First-principles data

αII-vanadyl phosphate by HSE06 → computed band gap 3.10 eV
Mn2FeCl6 (space group Pnnm) by HSE06+D3 → computed band gap 3.82 eV
CaFeOS (space group P6_3mc) by HSE06 → computed band gap 2.56 eV [lab value: band gap 1.43 eV (polar hexagonal layered, CaZnOS type, powder, diffuse reflectance UV-visible spectroscopy)]
SrAlGeH (space group P3m1) by r²SCAN → computed band gap 1.02 eV
Ba3Bi2O6 (space group I4/mmm) by HSE06 → computed band gap 1.09 eV
silver gallium selenide (space group P3_221) by HSE06 → computed band gap 1.60 eV [lab value: AgGaSe2 (I-42d): band gap 1.8 eV]
Tl3OI (space group Pm-3m) by HSE06 → computed band gap 0.00 eV
NaMn2SbTe (space group P4mm) by r²SCAN → computed band gap 0.71 eV
TlYZrS6 (space group Pmmm) by HSE06 → computed band gap 1.03 eV
Cr2TiO6 (space group P4_2/mnm) by r2SCAN+U → computed band gap 0.00 eV
Cu3PtTe2I3 (space group P-3m1) by HSE06 → computed band gap 0.00 eV
LaBiO2Te (space group Cmcm) by HSE06 → computed band gap 1.62 eV
RbLuTeS (space group R3m) by HSE06 → computed band gap 1.94 eV
Na3Li4Cu2Cl11 (space group P-1) by r²SCAN → computed band gap 1.35 eV
RaAg2Cu2(CN)6 (space group Immm) by r²SCAN → computed band gap 1.82 eV
YScPt2 (space group Pbcm) by r²SCAN → computed band gap 0.00 eV
lithium (space group P6/mmm) by GGA-PBE → computed band gap 0.00 eV [lab value: Li (bcc, Im-3m): band gap 0 eV (a metal, no gap)]
NiSc7Cl12 (space group R-3) by r2SCAN+U → computed band gap 0.24 eV
CuGaBr4 (space group P-42c) by HSE06 → computed band gap 3.31 eV
AuClF (space group I-42d) by HSE06 → computed band gap 2.36 eV
BiGa3S6 (space group R3) by HSE06 → computed band gap 2.15 eV
lithium orthotantalate (space group P2/c) by r²SCAN → computed band gap 5.02 eV [lab value: Li3TaO4 (alloy, Fm-3m): band gap 4.65 eV]
Ba5Ca2Th2O11 (space group I4/mmm) by HSE06 → computed band gap 2.85 eV
Cu3SbSe3 (space group R-3) by DD-r2SCANH with spin-orbit coupling → computed band gap 0.99 eV [lab value: Cu3SbSe3 (Pnma): band gap 0.95 eV (powder, 295 K, optical absorption edge)]